crystal, space group, case, theory, volume [Å³ per atom], measured
rhombohedral LiYTe2, "R-3m, #166", -, DFT (LDA), 26.8, -
CsCl-type RuTi, -, -, DFT-PBEsol, 14.1, volume 14.42 Å³/atom (diffraction)
trigonal ReRu, "P3m1, #156", -, DFT-PBEsol, 13.9, -
marcasite iron ditelluride, "Pnnm, #58", uniaxially strained by +2% along [010], PET-OMat-S (machine-learned potential), 21.6, unstrained FeTe2 (Pnnm): volume 21.44 Å³/atom (diffraction)
cuprite red copper oxide, -, -, DFT-r2SCAN, 12.9, volume 12.96 Å³/atom (diffraction)
tetragonal RuFeSi4, "P4/mmm, #123", -, PET-OMat-S (machine-learned potential), 14.0, -
tetragonal Li2HfWO6, "P4/m, #83", -, PET-MAD-S 1.6 (machine-learned potential), 11.5, -
triclinic Sn2Si7C, "P1, #1", under biaxial strain of +2.4% in the (001) plane, GFN1-xTB (tight binding), 21.4, -
orthorhombic ZrSnSe4, "Imma, #74", under biaxial strain of -1% in the (100) plane, MACE-MPA-0 (machine-learned potential), 27.8, -
trigonal Se (elemental selenium), "P3121, #152", under biaxial strain of -3% in the (0001) plane, PBEsol+D3(BJ), 21.3, unstrained Se (P3121): volume 26.10 Å³/atom (diffraction)
NbCrAlC, P-6m2, -, DFT-r2SCAN, 12.8, -
monoclinic ordered CdS0.75Se0.25, "Cm, #8", pressurized to 4 GPa, Stillinger-Weber (force field), 24.0, -
NbW2MoSe8, Imm2, at 1.5 GPa, GFN1-xTB (tight binding), 18.2, -
TiZr2O6, I4/mmm, -, SevenNet-l3i5 (machine-learned potential), 10.8, -
trigonal HfSnS2Se2, "P3m1, #156", -, PBE+D3(BJ), 23.7, -
tetragonal Pb2SnTiO6, "P4/mmm, #123", -, BLYP, 14.0, -